First-principles data

| compound | symmetry | case | expt. | method | remark | result |
|---|---|---|---|---|---|---|
| ScHfN2 | R-3m | neutral Hf vacancy, 28-atom cell | - | r2SCAN | - | mean density of states in a window of roughly ±0.4 eV centred on E$_F$ 0.155 states/eV per atom |
| rocksalt HgTe | - | - | HgTe (F-43m): volume 34.01 Å³/atom (diffraction) | HISS | - | cell volume per atom 28 Å^3/atom |
| (0 0 1)-oriented SrGa$_2$Al surface | Pnma | thickness t = 11.4 Å | - | HISS | doubtful | mean density of states in a window of roughly ±0.2 eV centred on E$_F$ 0.313 states/eV per atom |
| (1 0 0)-oriented GeSc$_2$Te$_4$ surface | I$\bar{4}$m2 | thickness t = 11.6 Å | - | r2SCAN | - | calculated lowest direct bandgap 0.966 eV |